First-principles data

- orthorhombic ordered In₀.₂₅Al₀.₇₅P₀.₇₅As₀.₂₅ (Amm2): HSE theoretical bandgap energy 2.02 eV
- hexagonal N (P6₃/mmc): r2SCAN+D3(BJ) theoretical bandgap energy 7.39 eV; vs measured: N2 (Pa-3): optical gap = 8.5 eV (film, 6 K, VUV absorption)
- trigonal In₅AlSb₄As₂ (P3m1): rVV10 theoretical bandgap energy 0.00 eV
- tetragonal Ba₃Sc₂Cu₂O₅S₂ (I4/mmm), under uniaxial strain of -0.75% in the [001] direction: GW (G0W0 from HSE06) theoretical bandgap energy 3.27 eV; vs measured: unstrained Ba3Sc2Cu2O5S2 (I4/mmm): band gap = 3.24 eV (powder, diffuse reflectance)